Computed values

We ran HSE06@PBE on HLiNb₂O₆ (space group R3) and found that its calculated energy gap is 4.93 eV.
In the lab, unstrained AgCl (Fm-3m) shows a band gap of 3.0 eV. We ran r2SCAN+rVV10 on chlorargyrite (silver monochloride) ([001]–[110] shear strain: +4.5%) and found that its calculated energy gap is 1.32 eV.
We ran HSE06@PBE on CdGa₄O₈Zn (space group F4̄3m) (ε_[110] = -2.4%, uniaxial) and found that its calculated energy gap is 3.54 eV.
We ran LAK on MgPt3O6 (space group Cmmm) and found that its calculated energy gap is 0.58 eV.
When unstrained SiC (6H, P63mc) is measured, the band gap is 2.86 eV (298 K, indirect). When carborundum (space group Pm) (in the GeC lattice) is calculated with DFT-PBE, the calculated energy gap is 0.00 eV.
When Al₁₂ScTi₃ (space group P4mm) is calculated with DFT-r2SCAN, the calculated energy gap is 0.00 eV.
We ran WC on CGeSn₂ (space group P4̄m2) and found that its calculated energy gap is 0.00 eV.
When O₆PbSnSrTi (space group Pmmm) is calculated with PW91, the calculated energy gap is 2.52 eV.
We ran WC on GeMoSi (space group P4/mmm) (-0.75% biaxial strain parallel to (001)) and found that its calculated energy gap is 0.00 eV.
We ran HSE06@PBE on BaAl2ZrO6 (space group P21/m) (at 3 GPa) and found that its calculated energy gap is 4.05 eV.
We ran AM05 on BaCaO₆Ti₂ (space group Imm2) and found that its calculated energy gap is 2.42 eV.
We ran GW (G₀W₀@PBE) on bismuth oxyselenide (space group I4/mmm) (under uniaxial strain of -2.4% in the [001] direction, other dimensions fixed) and found that its calculated energy gap is 1.05 eV.
In the lab, Te (P3221) shows a band gap of 0.33 eV (0 K). We ran HSEsol on trigonal tellurium (space group P3₂21) and found that its calculated energy gap is 0.58 eV.
Experimentally, LiInS2 (Pna21) has a band gap of 3.6 eV. When LiInS2 (space group R3m) is calculated with revTPSS, the calculated energy gap is 0.88 eV.
When AlB₅P₆ (space group Amm2) is calculated with DFT (LDA), the calculated energy gap is 0.39 eV.
We ran PBE0 on YInAlN3 (space group P-3m1) (P-3m1 order with 0% unlike pairs) and found that its calculated energy gap is 2.59 eV.
We ran PBE0 on In3P2As (space group Pmm2) (-1% biaxial strain in the (001) plane) and found that its calculated energy gap is 1.67 eV.
In the lab, unstrained InPO4 (orthorhombic, Cmcm) shows a band gap of 4.5 eV. We ran SCAN on indium orthophosphate (space group Pnma) (ε_[010] = +1.2%, uniaxial) and found that its calculated energy gap is 3.59 eV.
We ran DFT-PBEsol on HfNiRu₂Si₄ (space group Pm) and found that its calculated energy gap is 0.00 eV.
When AlAs₃B₂ (space group P6̄m2) (P = 6 GPa) is calculated with DFT (LDA), the calculated energy gap is 0.00 eV.
We ran DFT-PBE on an isolated sheet of yttrium trichloride (in the InCl₃ lattice) and found that its calculated energy gap is 4.60 eV.
We ran HSE06@PBE on an isolated sheet of stannous telluride and found that its calculated energy gap is 0.90 eV.
When W4S7Se (space group P3m1) (at 1 GPa) is calculated with TASK, the calculated energy gap is 0.93 eV.
When unstrained BN (hexagonal, P63/mmc) is measured, the band gap is 6.4 eV (approximate). We ran HSE06@PBE on w-boron nitride (ε_[112̄0] = -2%, uniaxial) and found that its calculated energy gap is 6.40 eV.